DFT results

wolframite InTaO4 in P2/c; r2SCAN; volume per atom 12.1 Å3/atom [expt.: volume = 11.98 Å³/atom (diffraction)]
Mg6ZrO8 in Fm-3m; HSE06; calculated band gap 6.23 eV
Sr7Mn4O13 in P21/c; r2SCAN+U; formation energy per atom -2.71 eV atom⁻¹
Sc2Ti2O7 in C2/m, temperature: 300; HSE06; BTE-predicted c-direction phonon thermal conductivity κ_ph at room temperature in HSE06 7.73 W m-1 K-1
chalcopyrite ZnSiAs2 in I-42d; G0W0@r2SCAN; calculated E_g,dir − E_g (G0W0, no excitonic effects) 0.00 eV
MgNi3C in Pm-3m; r2SCAN (remark: the magnetic order is undecided); maximum local moment m_max 0.16 Bohr magnetons; saturation magnetisation μ_0M_s 0.12 T; magnitude of the spin polarisation of the Fermi-level density of states 65 %; E(lowest non-FM order) − E(FM) 1 meV per magnetic atom
BiCuSe in Pmn21; r2SCAN; magnetization M 0.00 μ_B/atom
FeB-type HfSi in Pnma; r2SCAN; density 10.13 g/cm^3; ΔE vs. competing phases -84 meV per atom; cohesive energy per atom 6.37 eV atom⁻¹; total density of states (TDOS) at E_F 0.19 per eV per atom [expt.: density = 10.28 g/cm³ (X-ray)]
MgRhP in Pnma; Meep, on r2SCAN+rVV10; wire-grid polarizer extinction ratio at 365 nm 23.7 dB; 365 nm transmittance as a wire-grid polarizer 66 %
CoMn2O4 in I41/amd; HSE06; volume per atom 10.8 Å3/atom
Zr7Te in Fm-3m; r2SCAN; magnetization M 0.00 μ_B/atom
Sc2V4O9 in P-3c1; HSE06; calculated band gap 2.50 eV
Mg2MnF6 in P-31m; r2SCAN; density 3.51 g/cm^3; ΔE vs. competing phases 26 meV per atom; cohesive energy per atom 4.82 eV atom⁻¹
Zr3GaO(132) surface in Cmcm; r2SCAN; workfunction 3.59 eV
ErNiRh2B(101) surface in P4/mmm, nonmagnetic calculation; r2SCAN; surface energy per unit area 2.25 J m⁻²
NaLaSe4(111) surface in P4/nbm; r2SCAN+rVV10; surface energy per unit area 0.59 J m⁻²
Ba2HfO4 in I4/mmm; PBE0; calculated band gap 5.59 eV
Ca2Pd2Ge in Fdd2; r2SCAN; magnetization M 0.00 μ_B/atom
wurtzite-stannite Cu2ZnGeS4, temperature: 300; Boltzmann equation in the hybrid HSE06; mean phonon thermal conductivity at room temperature from Boltzmann transport with the HSE06 hybrid functional 7.44 W m-1 K-1; smallest eigenvalue of κ_lat (HSE06, phonon BTE, T = 300 K) 6.48 W m-1 K-1; max/min LTC anisotropy at room temperature (DFT-HSE06 + BTE) 1.25; mean ratio of phonon linewidth to phonon frequency at room temperature from the Boltzmann equation with HSE06 force constants 3.00 %; fractional contribution of the wave-like channel to κ_ph at room temperature (BTE, HSE06 force constants) 2.00 %
PbBi2S4 in Pnma; strained cells' stresses (r2SCAN); longitudinal elastic stiffness given to AMSET 60 GPa
Gd3FeO6 in Cmc21, temperature: 300, mass of: Gd, mass: 89.0; Boltzmann equation in r2SCAN, with Gd's mass set to 89 (remark: without scattering by spins); Tr(κ_ph)/3 at room temperature from the phonon Boltzmann equation at the r2SCAN level, with one atomic species assigned a different mass 4.92 W m-1 K-1; r2SCAN Boltzmann-transport lattice thermal conductivity κ_l along the best-conducting direction at room temperature after mass substitution on one element 6.27 W m-1 K-1; lowest directional κ_L at room temperature (r2SCAN, phonon BTE, mass of one element altered) 3.81 W m-1 K-1; lattice thermal conductivity anisotropy κ_max/κ_min at room temperature with one element's mass changed (BTE, r2SCAN) 1.64; isotopically pure average lattice thermal conductivity at room temperature (r2SCAN, BTE, one element's mass changed) 4.93 W m-1 K-1; κ_ph,a (300 K, r2SCAN BTE, modified mass for one atomic species) 4.68 W m-1 K-1
TiRhSi in Pnma; r2SCAN; density 6.91 g/cm^3; ΔE vs. competing phases -87 meV per atom; cohesive energy per atom 5.96 eV atom⁻¹; total density of states (TDOS) at E_F 0.84 per eV per atom
Mn3GaC in Pm-3m; r2SCAN; density 6.50 g/cm^3; ΔE vs. competing phases -5 meV per atom; cohesive energy per atom 4.19 eV atom⁻¹; total density of states (TDOS) at E_F 0.46 per eV per atom
α-Li2O; HSE06; calculated lowest direct bandgap 7.10 eV